Simulation summary

According to r2SCAN, NiSn (space group P6₃/mmc) has a mean atomic volume of 17.0 Å³/atom. Experiment gives it a volume of 18.18 Å³/atom (diffraction).